Calculated properties

- CsRbCd2P2 in P4mm, #99, (001) plane strained biaxially by -0.8%: r²SCAN volume 28.8 Å³/atom
- Ag3PtCu2Al2 in Fmmm, #69: PET-MAD-S 1.6 (machine-learned potential) volume 14.7 Å³/atom
- KInGe2O6 in C2/c, #15: GGA-PBEsol mean electronic relative permittivity 3.609, long-wavelength refractive index (mean over directions) 1.900
- Ca2HfTaN4 in P2/m, #10: r²SCAN lattice constant a 5.576 Å, lattice constant b 3.217 Å, lattice constant c 5.854 Å, density 8.260 g/cm³, mean distance to the nearest neighbour 2.244 Å, β of the conventional cell 108.4 °
- InAsS4 in I-4, #82: r²SCAN static dielectric constant 8.7
- Mg2Rh3In in Cmmm, #65, under uniaxial strain of -0.75% in the [100] direction: r²SCAN density of states within about 0.2 eV of the Fermi level 0.371 states/eV per atom, energy relative to the unstrained cell 0.532 meV/atom, uniaxial stress, positive in tension -1.487 GPa
- Cu2ZnPbSe4 in I-4, #82: r²SCAN density 6.210 g/cm³, mean distance to the nearest neighbour 2.452 Å, lattice constant a 5.758 Å, lattice constant c 11.54 Å, mean distance from the Pb site to its 4 nearest neighbours 2.726 Å
- Ca6ZrSe8 in Fm-3m, #225: PET-OMat-S (machine-learned potential) bulk modulus 41 GPa
- Ca2VI6 in P-31m, #162: vdW-DF2 net magnetic moment 0.33 μB/atom
- CdSb2 in I4122: HSE12s volume 32.0 Å³/atom
- WMoSiGe3 in Cm, #8, under uniaxial strain of +0.5% in the [100] direction: GGA-PBEsol lowest optical phonon at the zone centre (negative if imaginary) 125.0 cm⁻¹
- CdSn4S5 in I4, #79: GGA-PBEsol formation energy -0.48 eV/atom
- cubic CaSiO3 perovskite in Pm-3m, #221: AFQMC volume 9.1 Å³/atom; vs measured: CaSiO3 (P-1): volume = 13.36 Å³/atom (diffraction)
- NbTiMo2 in F-43m, #216: r²SCAN electron-phonon coupling constant λ 0.661, electrons' mean free path at 300 K 4.333 nm
- HfZrSe3Te in P3m1, #156, (0001) plane strained biaxially by +2%: r²SCAN+rVV10 lattice constant a 3.897 Å, lattice constant c 12.57 Å, density 6.370 g/cm³, mean distance to the nearest neighbour 2.731 Å, shortest distance from Se to its first shell of neighbours 2.674 Å, longest distance from Se to its first shell of neighbours 2.716 Å
- TiPdGe in P-6m2, #187: SevenNet-l3i5 (machine-learned potential) elastic constant C11 150.3 GPa, elastic constant C12 208.9 GPa, elastic constant C13 96.76 GPa, elastic constant C33 143.5 GPa, elastic constant C44 42.11 GPa
- BaHN in I4mm: HSE mean electron effective mass 0.45 m_e
- La4O in Pm-3m, #221, (110) plane strained biaxially by -2.4%: PET-OMat-S (machine-learned potential) (remark: without LO-TO splitting) highest zone-center phonon frequency 289 cm-1
- InN in F-43m, #216, (001) plane strained biaxially by +1.6%, remaining dimensions unchanged: r²SCAN (remark: without LO-TO splitting) highest zone-center phonon frequency 437 cm-1; vs measured: InN (F-43m): highest zone-centre phonon = 457 cm⁻¹ (film, Raman scattering)
- Na2PtSe2 in Cmc21, #36, under uniaxial strain of +2.4% in the [010] direction: HSE lowest optical phonon at the zone centre (negative if imaginary) 19.26 cm⁻¹
- W2Mo2Te7Se in Pm: r²SCAN+SOC (remark: doubtful: it includes the strain energy of another functional's geometry) formation energy -0.22 eV/atom
- GaAuO3 in Cmmm, #65: MACE-MPA-0 (machine-learned potential) volume 12.2 Å³/atom
- Hf2Ru in P4/mmm, #123: r²SCAN density of states within about 0.2 eV of the Fermi level 0.655 states/eV per atom, Drude plasma energy (mean over directions) 4.001 eV, Drude plasma energy (in the basal plane) 4.381 eV, Drude plasma energy (along c) 3.105 eV, resistivity times mean free path, ρλ (mean over directions) 14.20 10⁻¹⁶ Ω m², resistivity times mean free path, ρλ (in the basal plane) 12.09 10⁻¹⁶ Ω m²
- TiTaNbC3 in P4mm, #99: GGA-PBEsol (remark: without LO-TO splitting) highest zone-center phonon frequency 685 cm-1
- GaAlBP3 in P3m1: HSE computed smallest direct gap 1.962 eV
- WRh4 in I4/m, on the lattice of CrRh4: rMS-RPBEl density of states within about 0.2 eV of the Fermi level 1.065 states/eV per atom
- V2PtC in R3m, #160: r²SCAN density of states within about 0.2 eV of the Fermi level 0.689 states/eV per atom, mean Fermi velocity 3.101 10⁵ m/s
- Co4PtNi in P6/mmm, #191, at 3 gigapascals: r²SCAN change in volume -1.340 %
- CaPdCuGa in R3m, #160: PET-OMAD-S (machine-learned potential) lowest optical phonon at the zone centre (negative if imaginary) 66.09 cm⁻¹
- SrZn2AlSi in I4mm, #107: PET-OMat-S (machine-learned potential) volume 20.3 Å³/atom
- Ag2InBSe4 in I-4, #82: PET-OMat-S (machine-learned potential) lowest optical phonon at the zone centre (negative if imaginary) 27.08 cm⁻¹
- Al2CO in I-42d, #122: DSH computed band gap 3.39 eV